With r2SCAN+D4, we obtain for the (100) facet of BiF3 (Pnma) (13.0 Å film) a surface formation energy of 0.64 J m-2.

With PET-OMat-S (machine-learned potential), we obtain for Sr4Pd6Cu2SnSb7 (Imm2) (far pair) (remark: doubtful: the cells may differ in a second way, such as a distortion that only some of them made, so their differences needn't come from the stated change) a pairwise interaction energy ΔE_int (positive = repulsive) of -0.003 eV.

With mBEEF, we obtain for Ru3V (P63/mmc) a density of states within about 0.2 eV of the Fermi energy of 1.348 states/eV per atom.

Calculations on AgAu5CaLa2 (Amm2) with PBEsol yield a V/N of 22.9 Å^3/atom.

Calculations on P substituting for O (site 3 of 3) in Sr3MoO6 (P21/c) (1 in 24) with HSE06 yield a theoretical widest band gap in the vicinity of the Fermi level of 1.468 eV, a theoretical electronic gap between occupied and empty levels of 1.468 eV, a total magnetization of the cell of 1 μ_B and a maximum local spin moment of 0.564 μ_B.

Calculations on Mo substituting for V in Sr3MgV2O9 (P-3m1) (1 in 6) with MS0 yield a total magnetization of the cell of 1 μ_B and a maximum local spin moment of 0.426 μ_B.

Calculations on an In-for-Sc substitution (In_Sc) in S4ScY4 (I4/m) (1 in 4) with r2SCAN yield a substitutional energy of 2.05 eV.

With r2SCAN, we obtain for the (010) surface of InAl2As3 (Cc) (6.2 Å film) a surface formation energy of 0.78 J m-2.

Calculations on a two-dimensional structure of Hf3SSe2Te3 with mTASK yield a VBM depth below vacuum of 4.53 eV.

Calculations on a neutral Y antisite on the In site (Y_In) in InN2Y3 (P63/mmc) (36-atom cell) with HSE06 yield a density of states within about 0.4 eV of the Fermi energy of 0.399 states/eV per atom.

Calculations on the (110) facet of La4Mg3Y (P4/mmm) (8.2 Å film) with HSE06 yield a theoretical band gap of 0.00 eV.

With EAM (force field), we obtain for the (10-10) facet of Mo7Ta (R-3m) (6.4 Å film) a surface formation energy of 2.55 J m-2.

With TM, we obtain for the (100) facet of ordered In0.8Ga0.2P0.8As0.2 (Imm2) (8.2 Å film) a theoretical band gap of 1.17 eV.

Calculations on the (001) surface of CaIrInGa2Al (Pmma) (21.3 Å film) with PBEsol yield a surface formation energy of 1.08 J m-2.

Calculations on ordered Mg0.25Zn0.75CN2 (R-3m) with PBEsol yield a low-frequency dielectric constant of 15.1.

Calculations on a Fe-for-Li substitution (Fe_Li) in LiNbO3-type LiO3Ta (1 in 8) with PBEsol yield a total magnetization of the cell of 3 μ_B and a maximum local spin moment of 3.053 μ_B.

With HISS+SOC, we obtain for wolframite-type GaTaO4 (P2/c) a theoretical band gap of 6.06 eV. Measurements on it find a band gap of 4.61 eV (powder, diffuse reflectance).

With r2SCAN, we obtain for AsBa (P-1) an a of 4.597 Å, a lattice parameter b of 5.099 Å, a lattice parameter c of 6.247 Å, a density of 5.241 g/cm³, a mean nearest-neighbour distance of 2.891 Å and an average nearest-neighbor distance for arsenic atoms of 2.504 Å.

Calculations on the (10-10) surface of Rh3Cu (R-3m) (7.7 Å film) with r2SCAN yield a surface formation energy of 2.42 J m-2.

With PBEsol, we obtain for TiPdGe (P-62m) a density of states within about 0.4 eV of the Fermi energy of 0.637 states/eV per atom.

With r2SCAN+D4, we obtain for a neutral Cs vacancy (V_Cs) (next to 2 As, 4 Ca, 4 Cs and 4 P) in ordered CsCaP0.5As0.5 (P4mm) (48-atom cell) a theoretical widest band gap in the vicinity of the Fermi level of 2.071 eV and a theoretical electronic gap between occupied and empty levels of 0.000 eV.

Calculations on PtMn (P4/mmm) with PBEsol+DMFT yield a largest screened d-shell local moment in the paramagnetic phase of 3.760 μ_B and a highest instantaneous on-site magnetic moment of the d electrons of 3.891 μ_B.

Calculations on the (010) facet of Cs4O4Ru (C2/m) (13.2 Å film) with LDA yield a VBM depth below vacuum of 2.45 eV.

Calculations on the (010) facet of Au5Hf (C2/m) (7.9 Å film) with r2SCAN (remark: doubtful) yield a density of states within about 0.2 eV of the Fermi energy of 0.434 states/eV per atom.

Calculations on Pt3Ti2Zn2 (R-3m) with SevenNet-0 (machine-learned potential) yield a bulk modulus of 122 GPa.

With HSE06, we obtain for a Te-for-As substitution (Te_As) in ordered In0.5Ga0.5As0.25Sb0.75 (P3m1) (1 in 4) a theoretical electronic gap between occupied and empty levels of 0.000 eV.

Calculations on an Ag-for-Cu substitution (Ag_Cu) in CCoCuLa2 (P4/mmm) (1 in 6) with r2SCAN+SOC yield a substitutional energy of -0.38 eV.

Calculations on the (110) surface of GaBi2 (I4/mmm) (13.2 Å film) with r2SCAN yield a mean nearest-neighbour distance of 3.009 Å, a slab thickness between the outermost nuclei of 10.98 Å and a minimum interatomic distance of 2.960 Å.

Calculations on a S-for-O substitution (S_O) (2-fold site) in O7Sc2V2 (C2/m) (14.3% S) with OFR2 yield a total magnetization of the cell of 2 μ_B and a maximum local spin moment of 0.971 μ_B.

With HSE06, we obtain for ordered Ba0.5Ca1.5ZnNSb (Pm) a theoretical band gap of 0.85 eV.

With optB86b-vdW, we obtain for an As-for-P substitution (As_P) (next to 3 Pd) in La2P2PdPt (P-6m2) (1 in 8) a density of states within about 0.4 eV of the Fermi energy of 0.394 states/eV per atom.

With BEEF-vdW, we obtain for Au2Cu3 (R-3m) a density of states within about 0.4 eV of the Fermi energy of 0.282 states/eV per atom.